Computed values

As measured, YbCl2 (Pbca) has a = 6.7, b = 13.18, c = 6.96 Å (diffraction, on the paper's own axes). We ran r2SCAN on YbCl2 (#61) and found that its lattice parameter along the a axis is 6.647 Å, its lattice parameter b is 13.002 Å and its length of lattice vector c is 6.896 Å.

In experiments on Co2SiO4 (Pnma), the Debye temperature is 551 K (olivine, 298 K, from elastic constants, from Hill average of measured single-crystal elastic constants, resonance). We ran r2SCANh on olivine Co2SiO4 and found that its Debye temperature θD is 569 K.

In the lab, ZnSb2O6 (P42/mnm) shows a band gap of 3.31 eV (single crystal, 295 K, UV-vis absorption edge). When ZnSb2O6 (P42/mnm) (on the r2SCAN structure) is calculated with LC-ωPBE, the computed energy band gap is 8.17 eV.

We ran optB86b-vdW on ulexite (NaCaB5O6(OH)6·5H2O) and found that its bulk modulus B is 41 GPa.

When K2Te (#225) is calculated with revPBE+D3, the E_form is -1.00 eV per atom.

Experimentally, CsPbI3 (Pnma) has a = 8.864, b = 12.484, c = 8.578 Å (295 K, diffraction, on the paper's own axes). When γ-CsPbI3 (Pnma) is calculated with r2SCAN+rVV10, the lattice parameter along the a axis is 9.057 Å, the lattice parameter b is 12.462 Å and the length of lattice vector c is 8.275 Å.

In the lab, Tl4PbTe3 (I4/mcm) shows a band gap of 0.19 eV (tetragonal, single crystal, ellipsometry / UV-vis diffuse reflectance). We ran PBE+D3 on Tl4PbTe3 (#140) and found that its computed energy band gap is 0.00 eV.

Measurements on HoNiSb (F-43m) find a volume of 20.74 Å³/atom (diffraction). We ran PBE+U on half-Heusler HoNiSb and found that its cell volume per atom is 21.4 Å3/atom.

We ran rev-vdW-DF2 on Tb3Fe5O12 (#230) (remark: 4f moments left out) and found that its spin moment at the Fe site is 3.50 μB.

We ran r2SCAN on barringerite (Fe2P) and found that its E_coh is 4.54 eV per atom.

As measured, BaSnS2 (P21/c) has a band gap of 2.4 eV (monoclinic). When BaSnS2 (#14) (at the r2SCAN+rVV10 geometry) is calculated with G0W0@r2SCAN, the computed energy band gap is 2.80 eV.

When K3CdB5O10 (#14) is calculated with BLYP (remark: it relaxed far from the starting structure), the lattice parameter along the a axis is 8.000 Å, the lattice parameter b is 19.780 Å, the length of lattice vector c is 8.668 Å and the β is 120.86 deg.

When YVO4 (I41/amd) is measured, the refractive index is 1.98 (zircon type, at 589 nm, synthetic) and the size of the birefringence is 0.23 (tetragonal, single crystal, at 589 nm). When wakefieldite (YVO4) (r²SCAN-relaxed geometry) is calculated with HSE06 (remark: on the structure from r²SCAN, of the electrons alone, at long wavelengths), the index of refraction is 1.94 and the linear birefringence is 0.177.

Experiment gives Mg4Nb2O9 (P-3c1) a static permittivity of 11 (ceramic, at microwave frequency). We ran revPBE on Mg4Nb2O9 (#165) and found that its static dielectric constant κ is 15.5.

In experiments on CdSe (P63mc), the formation enthalpy is -32.6 kcal/mol (300 K). When wurtzite CdSe (P63mc) is calculated with HSEsol, the E_form is -0.73 eV per atom.

We ran vdW-DF2 on Lu5In3 (#193) and found that its cell volume per atom is 28.7 Å3/atom.

When CaMn2O4 (#57) is calculated with rev-vdW-DF2, the longitudinal sound velocity is 6.63 km/s, the transverse sound velocity is 3.87 km/s and the Debye temperature θD is 573 K.

When Gd(NO3)(OH)2 (#4) is calculated with r2SCAN, the E_form is -1.60 eV per atom.

In experiments on Eu2O2(SO4) (C2/c), the Debye temperature is 360 K (powder, calorimetric, common value for Y, La, Eu compounds, ±50 K). When Eu2O2(SO4) (#15) is calculated with HSE06+D3, the Debye temperature θD is 414 K.

Experiment gives Rb2S (Fm-3m) a volume of 37.31 Å³/atom (diffraction). When cubic Rb2S is calculated with LAK, the cell volume per atom is 38.7 Å3/atom.

Measurements on Mn2Mo3O8 (P63mc) find a = 5.795 Å (Zn2Mo3O8 type, hexagonal). We ran revPBE on iseite (Mn2Mo3O8) and found that its lattice parameter along the a axis is 5.851 Å and its length of lattice vector c is 10.388 Å.

In the lab, PtGe (Pnma) shows a = 5.719, b = 3.697, c = 6.084 Å (diffraction, on the paper's own axes). When orthorhombic PtGe is calculated with optB86b-vdW, the lattice parameter along the a axis is 5.795 Å, the lattice parameter b is 3.728 Å and the length of lattice vector c is 6.129 Å.

We ran r2SCANh on cubic SiB6 (remark: from a calculation that gave no moduli) and found that its second-order elastic constant C11 is 428 GPa, its second-order elastic constant C12 is 22.7 GPa, its second-order elastic constant C13 is 22.7 GPa, its second-order elastic constant C33 is 428 GPa, its second-order elastic constant C44 is -14.4 GPa and its second-order elastic constant C66 is -14.4 GPa.

When GeI2 (P-3m1) is measured, the band gap is 2.59 eV (optical measurement). When CdI2-type GeI2 (P-3m1) is calculated with PBEsol, the computed lowest direct bandgap is 1.91 eV.

When GaS (P63/mmc) is measured, the electronic permittivity is 5.3 (hexagonal, along c). When beta-GaS is calculated with PBE, the high-frequency relative permittivity is 5.29.

In the lab, HfCoSb (F-43m) shows a = 6.038 Å. When half-Heusler HfCoSb is calculated with PBE+D3, the lattice parameter along the a axis is 6.008 Å.

As measured, SrTe (Fm-3m) has a smallest direct gap of 3.6 eV (optical spectroscopy). When rock-salt SrTe (#225) is calculated with HSE06+D3, the computed energy band gap is 2.31 eV.

As measured, Ir (Fm-3m) has a longitudinal speed of sound of 5.38 km/s (298 K), a transverse speed of sound of 3050 m/s, or 3.05 km/s (fcc) and a Debye temperature of 420 K (low-temperature value). We ran vdW-DF-cx on fcc Ir (Fm-3m) and found that its longitudinal sound velocity is 5.57 km/s, its transverse sound velocity is 3.25 km/s and its Debye temperature θD is 443 K.

As measured, Ca2N (R-3m) has a bulk modulus of 45 GPa (synchrotron powder XRD in a diamond-anvil cell at room temperature). We ran revPBE, Reuss's bound, as under hydrostatic pressure on Ca2N (#166) and found that its bulk modulus B is 30 GPa.

Measurements on ScN (Fm-3m) find a = 4.509 Å (diffraction). We ran revTPSS on cubic ScN and found that its lattice parameter along the a axis is 4.500 Å.

When Zn2MoO4(SeO3) (P21) is calculated with revPBE+D3 (remark: D3 may have made this false), the lattice parameter along the a axis is 5.173 Å, the lattice parameter b is 8.318 Å, the length of lattice vector c is 7.267 Å and the β is 98.92 deg.

In experiments on TlSbS2 (P-1), the band gap is 1.67 eV (direct). When weissbergite (TlSbS2) (P-1) (on the r2SCAN+rVV10 structure) is calculated with r2SCAN+rVV10 with independent particles and HSE06's gap, where absorption reaches 1 per μm, the computed optical gap E_opt is 2.08 eV.